| Formula | Symmetry | Functional | Remark | Result | experimental value |
|---|---|---|---|---|---|
| ReGaGe | I4mm | r²SCAN | - | computed least direct gap 0.55 eV | - |
| N$_{2}$S$_{3}$O$_{5}$ | P2$_{1}$/c | HSE06 | - | computed least direct gap 4.02 eV | - |
| BaAu$_{2}$P$_{4}$ (barium gold phosphide) | Fddd | HSE06 | - | computed least direct gap 1.09 eV; computed band gap with spin-orbit coupling 0.74 eV | - |
| CrSnSbO$_{6}$ | P4$_{2}$nm | HSE06 | - | computed least direct gap 3.84 eV; density 6.43 g/cm³; energy above competing phases -4 meV/atom | - |
| Lu2CCl2 | R-3m | HSE06 | - | computed least direct gap 1.85 eV; computed band gap with spin-orbit coupling 1.68 eV | - |
| SrTiTeO$_{6}$ | P312 | HSE06 | - | computed least direct gap 4.49 eV | - |
| orthorhombic BaCl2 | Pnma | HSE06 | - | computed least direct gap 6.35 eV; computed band gap with spin-orbit coupling 6.29 eV | - |
| germanium | - | HSE06 | - | computed least direct gap 0.87 eV; computed band gap with spin-orbit coupling 0.70 eV | - |
| CaLaMnNbO$_{6}$ | Pc | HSE06 | - | computed least direct gap 3.30 eV | - |
| Au$_{2}$SnTeS$_{2}$ | Imm2 | HSE06 | - | computed least direct gap 1.02 eV; computed band gap with spin-orbit coupling 0.86 eV | - |
| CdPSe$_{2}$S | C2/m | HSE06+D3 | - | computed least direct gap 2.85 eV; computed band gap with spin-orbit coupling 2.35 eV; density 4.85 g/cm³; energy above competing phases 4 meV/atom | - |
| thallium metaborate | P4$_{1}$ | HSE06 | - | computed least direct gap 3.79 eV | - |
| SrYCuTe3 | No. 63 | HSE06 | - | computed least direct gap 1.52 eV | - |
| LiAlO2 | I-42d | HSE06 | - | computed least direct gap 7.16 eV; density 2.72 g/cm³; energy above competing phases 24 meV/atom | LiAlO2 (γ, P41212): density = 2.605 g/cm³ |
| LiAlTiO$_{4}$ (lithium aluminum titanium oxide) | P4$_{3}$22 | HSE06 | - | computed least direct gap 4.74 eV | - |
| CuAlSnS$_{4}$ (copper aluminum tin sulfide) | P4$_{1}$22 | HSE06 | - | computed least direct gap 1.85 eV | - |
| calcite-type scandium borate | - | HSE06 | - | computed least direct gap 6.34 eV | - |
| hexagonal InGaO$_{3}$ | P6$_{3}$/mmc | HSE06+D3 | - | computed least direct gap 3.70 eV; computed band gap with spin-orbit coupling 3.46 eV; density 6.86 g/cm³; energy above competing phases -7 meV/atom | InGaO3 (β-Ga2O3 type, C2/m): band gap = 3.3 eV (approximate) |
| ZnInAsTe | Pmn2$_{1}$ | HSE06 | - | computed least direct gap 1.23 eV; computed band gap with spin-orbit coupling 1.03 eV | - |
| epsilon-silver vanadium oxide | - | HSE06 | - | computed least direct gap 2.10 eV; computed band gap with spin-orbit coupling 1.86 eV | Ag2V4O11 (C2/m): band gap = 2.1 eV (nanostructure, UV-vis absorption) |
| MgZn3O4 | Pmn21 | HSE06 | - | computed least direct gap 3.21 eV | Mg0.25Zn0.75O (alloy, wurtzite, P63mc): band gap = 3.8 eV (film, 300 K, optical absorption) |
| Tl$_{9}$SmTe$_{6}$ (thallium samarium telluride) | I4/m | HSE06 | 4f levels left out | computed least direct gap 1.08 eV | - |
| Sr$_{4}$CaO$_{5}$ (strontium calcium oxide) | R$\bar{3}$m | HSE06 | - | computed least direct gap 4.97 eV; computed band gap with spin-orbit coupling 4.80 eV | - |
| chalcopyrite BeSiAs$_{2}$ | - | HSE06 | - | computed least direct gap 1.65 eV; computed band gap with spin-orbit coupling 1.54 eV; density 4.12 g/cm³; energy above competing phases -111 meV/atom | - |